ThGeO4 (#141), -2% [100] uniaxial strain; PBEsol; volume: 14 Å^3/atom; vs experiment: unstrained ThGeO4 (I41/amd): volume = 14.24 Å³/atom (diffraction)